1. trigonal P2 Se1 Y3 [P$\bar{3}$m1]: phonons alone in r2SCAN, at 300 K electron mean free path λ at 300 K (r2SCAN, with any SOC correction) 17.3 nm, r2SCAN electron-phonon resistivity at 300 K, SOC-corrected where applicable 15.95 μΩ cm
2. tetragonal Si1 Ti2 [I4/mcm]: phonons alone in r2SCAN, at 300 K electron mean free path λ at 300 K (r2SCAN, with any SOC correction) 8.9 nm, r2SCAN electron-phonon resistivity at 300 K, SOC-corrected where applicable 25.66 μΩ cm
3. monoclinic Ca2 Cu1 In3 [Cm]: phonons alone in r2SCAN, at 300 K electron mean free path λ at 300 K (r2SCAN, with any SOC correction) 8.3 nm, ρ$_{ph}$(300 K) 28.26 μΩ cm
4. cubic C1 Ru3 Th1 [Pm$\bar{3}$m]: the Boltzmann equation for a metal (on r2SCAN's electron-phonon coupling, with PBEsol's spin-orbit correction) electron mean free path λ at 300 K (r2SCAN, with any SOC correction) 14.3 nm, ρ$_{ph}$(300 K) 13.33 μΩ cm, 300 K resistivity of 8-nm-wide square nanowires from r2SCAN, corrected for spin-orbit interaction where applicable 33.8 μΩ cm, Drude momentum relaxation time of electrons at 300 K in r2SCAN, with any spin-orbit coupling correction included 17.5 fs, resistivity anisotropy ρ$_{max}$/ρ$_{min}$ (r2SCAN, with any spin-orbit correction) 1.00, electrical resistivity due to phonon scattering at 300 K in the direction of highest conductivity (r²SCAN plus any spin-orbit coupling correction) 13.33 μΩ cm
5. ScRh3B [Pm-3m]: phonons alone in r2SCAN, at 300 K electron mean free path λ at 300 K (r2SCAN, with any SOC correction) 5.0 nm, ρ$_{ph}$(300 K) 27.97 μΩ cm
6. monoclinic C3 Ti1 V2 [C2/m]: phonons alone in r2SCAN, at 300 K electron mean free path λ at 300 K (r2SCAN, with any SOC correction) 2.9 nm, ρ$_{ph}$(300 K) 38.85 μΩ cm
7. Ni3Ti-type HfPd$_3$: the Boltzmann equation for a metal (on r2SCAN's electron-phonon coupling, with PBEsol's spin-orbit correction) electron mean free path λ at 300 K (r2SCAN, with any SOC correction) 38.1 nm, r2SCAN electron-phonon resistivity at 300 K, SOC-corrected where applicable 13.22 μΩ cm, 300 K resistivity of 8-nm-wide square nanowires from r2SCAN, corrected for spin-orbit interaction where applicable 50.3 μΩ cm, Drude momentum relaxation time of electrons at 300 K in r2SCAN, with any spin-orbit coupling correction included 48.7 fs, electrical resistivity anisotropy ratio (max/min) 1.26, ρ$_{el}$-ph (T = 300 K, lowest-resistivity direction) 11.40 μΩ cm
8. AuCu3-type YTl$_3$: the Boltzmann equation for a metal (on r2SCAN's electron-phonon coupling, with PBEsol's spin-orbit correction) electron mean free path λ at 300 K (r2SCAN, with any SOC correction) 5.2 nm, r2SCAN electron-phonon resistivity at 300 K, SOC-corrected where applicable 28.22 μΩ cm, 300 K resistivity of 8-nm-wide square nanowires from r2SCAN, corrected for spin-orbit interaction where applicable 45.2 μΩ cm, Drude relaxation time at 300 K 5.47 fs, resistivity anisotropy ρ$_{max}$/ρ$_{min}$ (r2SCAN, with any spin-orbit correction) 1.00, electrical resistivity due to phonon scattering at 300 K in the direction of highest conductivity (r²SCAN plus any spin-orbit coupling correction) 28.22 μΩ cm
9. tetragonal Al3 Tc4 [I4/mmm]: phonons alone in r2SCAN, at 300 K electron mean free path λ at 300 K (r2SCAN, with any SOC correction) 9.9 nm, ρ$_{ph}$(300 K) 22.97 μΩ cm
10. Hf3CN2 [Immm]: the Boltzmann equation for a metal (on r2SCAN's electron-phonon coupling, with PBEsol's spin-orbit correction) electron mean free path λ at 300 K (r2SCAN, with any SOC correction) 7.8 nm, r2SCAN electron-phonon resistivity at 300 K, SOC-corrected where applicable 12.82 μΩ cm, 300 K resistivity of 8-nm-wide square nanowires from r2SCAN, corrected for spin-orbit interaction where applicable 18.3 μΩ cm, Drude relaxation time at 300 K 7.47 fs, resistivity anisotropy ρ$_{max}$/ρ$_{min}$ (r2SCAN, with any spin-orbit correction) 1.41, electrical resistivity due to phonon scattering at 300 K in the direction of highest conductivity (r²SCAN plus any spin-orbit coupling correction) 11.33 μΩ cm
11. orthorhombic Pd4 Sb3 Sn1 [Imm2]: the Boltzmann equation for a metal (on r2SCAN's electron-phonon coupling, with PBEsol's spin-orbit correction) electron mean free path λ at 300 K (r2SCAN, with any SOC correction) 7.5 nm, r2SCAN electron-phonon resistivity at 300 K, SOC-corrected where applicable 18.83 μΩ cm, 300 K resistivity of 8-nm-wide square nanowires from r2SCAN, corrected for spin-orbit interaction where applicable 32.0 μΩ cm, Drude momentum relaxation time of electrons at 300 K in r2SCAN, with any spin-orbit coupling correction included 8.0 fs, electrical resistivity anisotropy ratio (max/min) 1.36, ρ$_{el}$-ph (T = 300 K, lowest-resistivity direction) 16.91 μΩ cm
12. cubic N1 Sc3 Sn1 [Pm$\bar{3}$m]: the Boltzmann equation for a metal (on r2SCAN's electron-phonon coupling, with PBEsol's spin-orbit correction) electron mean free path λ at 300 K (r2SCAN, with any SOC correction) 4.7 nm, ρ$_{ph}$(300 K) 31.45 μΩ cm, 300 K resistivity of 8-nm-wide square nanowires from r2SCAN, corrected for spin-orbit interaction where applicable 52.1 μΩ cm, Drude momentum relaxation time of electrons at 300 K in r2SCAN, with any spin-orbit coupling correction included 11.1 fs, resistivity anisotropy ρ$_{max}$/ρ$_{min}$ (r2SCAN, with any spin-orbit correction) 1.00, electrical resistivity due to phonon scattering at 300 K in the direction of highest conductivity (r²SCAN plus any spin-orbit coupling correction) 31.45 μΩ cm
13. monoclinic N3 Zr4 [C2/m]: phonons alone in r2SCAN, at 300 K electron mean free path λ at 300 K (r2SCAN, with any SOC correction) 5.6 nm, ρ$_{ph}$(300 K) 29.99 μΩ cm
14. ZrMoGe [Pnma]: phonons alone in r2SCAN, at 300 K electron mean free path λ at 300 K (r2SCAN, with any SOC correction) 6.2 nm, ρ$_{ph}$(300 K) 39.59 μΩ cm
15. tetragonal Hf2 Pd1 Sb3 [P$\bar{4}$m2]: the Boltzmann equation for a metal (on r2SCAN's electron-phonon coupling, with PBEsol's spin-orbit correction) electron mean free path λ at 300 K (r2SCAN, with any SOC correction) 5.4 nm, r2SCAN electron-phonon resistivity at 300 K, SOC-corrected where applicable 43.79 μΩ cm, 300 K resistivity of 8-nm-wide square nanowires from r2SCAN, corrected for spin-orbit interaction where applicable 53.6 μΩ cm, Drude momentum relaxation time of electrons at 300 K in r2SCAN, with any spin-orbit coupling correction included 7.6 fs, electrical resistivity anisotropy ratio (max/min) 7.63, ρ$_{el}$-ph (T = 300 K, lowest-resistivity direction) 31.10 μΩ cm
16. nisbite (NiSb$_2$): the Boltzmann equation for a metal (on r2SCAN's electron-phonon coupling, with PBEsol's spin-orbit correction) electron mean free path λ at 300 K (r2SCAN, with any SOC correction) 11.8 nm, ρ$_{ph}$(300 K) 15.15 μΩ cm, 300 K resistivity of 8-nm-wide square nanowires from r2SCAN, corrected for spin-orbit interaction where applicable 27.1 μΩ cm, Drude momentum relaxation time of electrons at 300 K in r2SCAN, with any spin-orbit coupling correction included 15.1 fs, resistivity anisotropy ρ$_{max}$/ρ$_{min}$ (r2SCAN, with any spin-orbit correction) 1.29, electrical resistivity due to phonon scattering at 300 K in the direction of highest conductivity (r²SCAN plus any spin-orbit coupling correction) 13.06 μΩ cm
17. orthorhombic Hf2 N1 Zn1 [Cmcm]: the Boltzmann equation for a metal (on r2SCAN's electron-phonon coupling, with PBEsol's spin-orbit correction) electron mean free path λ at 300 K (r2SCAN, with any SOC correction) 3.6 nm, r2SCAN electron-phonon resistivity at 300 K, SOC-corrected where applicable 65.40 μΩ cm, 300 K resistivity of 8-nm-wide square nanowires from r2SCAN, corrected for spin-orbit interaction where applicable 50.2 μΩ cm, Drude momentum relaxation time of electrons at 300 K in r2SCAN, with any spin-orbit coupling correction included 6.6 fs, electrical resistivity anisotropy ratio (max/min) 2.26, ρ$_{el}$-ph (T = 300 K, lowest-resistivity direction) 42.13 μΩ cm
18. α-Hf: the Boltzmann equation for a metal (on r2SCAN's electron-phonon coupling, with PBEsol's spin-orbit correction) electron mean free path λ at 300 K (r2SCAN, with any SOC correction) 5.0 nm, r2SCAN electron-phonon resistivity at 300 K, SOC-corrected where applicable 31.24 μΩ cm, 300 K resistivity of 8-nm-wide square nanowires from r2SCAN, corrected for spin-orbit interaction where applicable 45.9 μΩ cm, Drude momentum relaxation time of electrons at 300 K in r2SCAN, with any spin-orbit coupling correction included 9.3 fs, electrical resistivity anisotropy ratio (max/min) 1.06, ρ$_{el}$-ph (T = 300 K, lowest-resistivity direction) 30.04 μΩ cm
19. Ti2CAs [P63/mmc]: phonons alone in r2SCAN, at 300 K electron mean free path λ at 300 K (r2SCAN, with any SOC correction) 3.3 nm, r2SCAN electron-phonon resistivity at 300 K, SOC-corrected where applicable 40.06 μΩ cm
20. ζ-Ta4C3 [R-3m]: the Boltzmann equation for a metal (on r2SCAN's electron-phonon coupling, with PBEsol's spin-orbit correction) electron mean free path λ at 300 K (r2SCAN, with any SOC correction) 9.3 nm, ρ$_{ph}$(300 K) 24.47 μΩ cm, 300 K resistivity of 8-nm-wide square nanowires from r2SCAN, corrected for spin-orbit interaction where applicable 40.1 μΩ cm, Drude momentum relaxation time of electrons at 300 K in r2SCAN, with any spin-orbit coupling correction included 13.7 fs, resistivity anisotropy ρ$_{max}$/ρ$_{min}$ (r2SCAN, with any spin-orbit correction) 1.98, electrical resistivity due to phonon scattering at 300 K in the direction of highest conductivity (r²SCAN plus any spin-orbit coupling correction) 20.43 μΩ cm [measured: TaC0.75 (alloy, γ, Fm-3m): resistivity 110.8 μΩ cm]
21. trigonal N3 Sc1 Zr2 [P$\bar{3}$m1]: phonons alone in r2SCAN, at 300 K electron mean free path λ at 300 K (r2SCAN, with any SOC correction) 6.3 nm, r2SCAN electron-phonon resistivity at 300 K, SOC-corrected where applicable 17.07 μΩ cm
22. orthorhombic As1 S4 Sc5 [Immm]: phonons alone in r2SCAN, at 300 K electron mean free path λ at 300 K (r2SCAN, with any SOC correction) 3.8 nm, r2SCAN electron-phonon resistivity at 300 K, SOC-corrected where applicable 31.86 μΩ cm
23. tetragonal C5 Hf4 Ti1 [I4/m]: the Boltzmann equation for a metal (on r2SCAN's electron-phonon coupling, with PBEsol's spin-orbit correction) electron mean free path λ at 300 K (r2SCAN, with any SOC correction) 20.9 nm, r2SCAN electron-phonon resistivity at 300 K, SOC-corrected where applicable 17.22 μΩ cm, 300 K resistivity of 8-nm-wide square nanowires from r2SCAN, corrected for spin-orbit interaction where applicable 45.0 μΩ cm, Drude momentum relaxation time of electrons at 300 K in r2SCAN, with any spin-orbit coupling correction included 25.3 fs, electrical resistivity anisotropy ratio (max/min) 1.05, ρ$_{el}$-ph (T = 300 K, lowest-resistivity direction) 16.96 μΩ cm
24. Ir3Zn5 [Cmmm]: the Boltzmann equation for a metal (on r2SCAN's electron-phonon coupling, with PBEsol's spin-orbit correction) electron mean free path λ at 300 K (r2SCAN, with any SOC correction) 7.1 nm, r2SCAN electron-phonon resistivity at 300 K, SOC-corrected where applicable 24.00 μΩ cm, 300 K resistivity of 8-nm-wide square nanowires from r2SCAN, corrected for spin-orbit interaction where applicable 35.2 μΩ cm, Drude relaxation time at 300 K 12.7 fs, resistivity anisotropy ρ$_{max}$/ρ$_{min}$ (r2SCAN, with any spin-orbit correction) 1.51, electrical resistivity due to phonon scattering at 300 K in the direction of highest conductivity (r²SCAN plus any spin-orbit coupling correction) 20.70 μΩ cm
25. orthorhombic B3 Nb2 [Cmcm]: phonons alone in r2SCAN, at 300 K electron mean free path λ at 300 K (r2SCAN, with any SOC correction) 9.8 nm, r2SCAN electron-phonon resistivity at 300 K, SOC-corrected where applicable 11.90 μΩ cm
26. Y5Zr3N8 [R-3m]: phonons alone in r2SCAN, at 300 K electron mean free path λ at 300 K (r2SCAN, with any SOC correction) 9.9 nm, r2SCAN electron-phonon resistivity at 300 K, SOC-corrected where applicable 14.99 μΩ cm
27. V$_2$GeC MAX phase: phonons alone in r2SCAN, at 300 K electron mean free path λ at 300 K (r2SCAN, with any SOC correction) 4.6 nm, ρ$_{ph}$(300 K) 28.96 μΩ cm [measured: resistivity 36 μΩ cm (300 K)]
28. cubic Al1 N1 Sc3 [Pm$\bar{3}$m]: phonons alone in r2SCAN, at 300 K electron mean free path λ at 300 K (r2SCAN, with any SOC correction) 8.8 nm, ρ$_{ph}$(300 K) 22.53 μΩ cm [measured: Al1 N1 Sc3 (Pm-3m): resistivity 41.2 μΩ cm (single crystal, film, 295 K)]
29. Ta4GeC2 [Cmcm]: the Boltzmann equation for a metal (on r2SCAN's electron-phonon coupling, with PBEsol's spin-orbit correction) electron mean free path λ at 300 K (r2SCAN, with any SOC correction) 3.3 nm, r2SCAN electron-phonon resistivity at 300 K, SOC-corrected where applicable 69.39 μΩ cm, 300 K resistivity of 8-nm-wide square nanowires from r2SCAN, corrected for spin-orbit interaction where applicable 67.9 μΩ cm, Drude momentum relaxation time of electrons at 300 K in r2SCAN, with any spin-orbit coupling correction included 7.8 fs, electrical resistivity anisotropy ratio (max/min) 1.65, ρ$_{el}$-ph (T = 300 K, lowest-resistivity direction) 51.90 μΩ cm
30. tetragonal Al3 Ru2 [I4/mmm]: phonons alone in r2SCAN, at 300 K electron mean free path λ at 300 K (r2SCAN, with any SOC correction) 22.3 nm, r2SCAN electron-phonon resistivity at 300 K, SOC-corrected where applicable 8.40 μΩ cm
31. Sc4P3Se [Cmmm]: phonons alone in r2SCAN, at 300 K electron mean free path λ at 300 K (r2SCAN, with any SOC correction) 15.7 nm, r2SCAN electron-phonon resistivity at 300 K, SOC-corrected where applicable 14.41 μΩ cm
32. Nb$_2$CAs MAX phase: phonons alone in r2SCAN, at 300 K electron mean free path λ at 300 K (r2SCAN, with any SOC correction) 7.3 nm, r2SCAN electron-phonon resistivity at 300 K, SOC-corrected where applicable 18.16 μΩ cm